DFT-PBE predicts that Si3 Sr2 V1 (Fddd) has an E_form of -0.2 eV/atom.
SevenNet-l3i5+D3(BJ) (machine-learned potential) gives Ga1 In1 P1 Sb1 (Pmm2) ((100) biaxial strain, ε = +2.4%) an average volume per atom of 28 A^3/atom.
TPSS predicts that As1 Ba3 Bi1 (P6₃/mmc) (remark: doubtful) has a near-Fermi-level density of states (DOS, window half-width ≈ 0.2 eV) of 0.041 states/eV per atom.
WC predicts that HfZrTi2O8 (Cm) (remark: doubtful: it includes the strain energy of another functional's geometry) has an E_form of -3.3 eV/atom.
DFT-PBEsol predicts that C3 Si2 Ta1 (Cm) has an average volume per atom of 12 A^3/atom.
PBE+U predicts that a 2D sheet of Cl2 Ni1 (+1.2% in-plane biaxial strain) (remark: without LO-TO splitting) has a highest-frequency Γ mode without LO–TO splitting of 279 cm-1.
DFT-PBE gives orthorhombic BaF₂ (remark: without LO-TO splitting) a highest-frequency Γ mode without LO–TO splitting of 320 cm-1. Experiment gives BaF2 (fluorite, Fm-3m) a highest zone-centre phonon of 240.9 cm⁻¹ (single crystal, 300 K, Raman spectroscopy).
PBE+D3(BJ) gives S1 Se3 W2 (P3̄m1) a calculated bandgap of 0.6 eV.
PET-OMat-S (machine-learned potential) gives a 2D sheet of Br3 Cl3 Ti2 (+1% in-plane biaxial strain) an E(ε) − E(0) of 0.594 meV/atom and a mean in-plane stress (σ_xx + σ_yy)/2 (negative in compression) of 0.213 N/m.
DFT-PBEsol gives Hf2 O6 Pb1 Sr1 (Amm2) a distance from O to its farthest first-shell neighbor of 2.131 Å.
PBE+D3 gives MgZnNI (R3m) (at 8 GPa) an average volume per atom of 16 A^3/atom.
DFT-PBEsol gives beta-Si₃N₄ (P6₃/m) (P63/m symmetry prior to optimization) an E_form of -1.3 eV/atom. Measurements on it find a formation enthalpy of -828 kJ/mol (powder, 298.15 K, fluorine combustion calorimetry).
DFT-r2SCAN gives Hf1 O8 Ti1 Zr2 (P2) (P2 ordering, 25% unlike pairs) a density of 5.502 g/cm3, an average nearest-neighbor distance ⟨d_NN⟩ of 2.009 Å, a lattice parameter a of 5.576 Å, a b lattice parameter of 11.17 Å, a unit-cell parameter c of 5.900 Å and a conventional unit-cell parameter β of 118.1 °.
PET-OMAD-S (machine-learned potential) predicts that Hf1 Si4 Ta3 (Pmmm) (remark: without LO-TO splitting) has a highest-frequency Γ mode without LO–TO splitting of 387 cm-1.
DFT-PBEsol gives Au3 In1 (P3̄m1) an E_form of 0.0 eV/atom.
DFT-PBEsol gives Al1 In1 P1 Sb1 (R3m) an average volume per atom of 27 A^3/atom.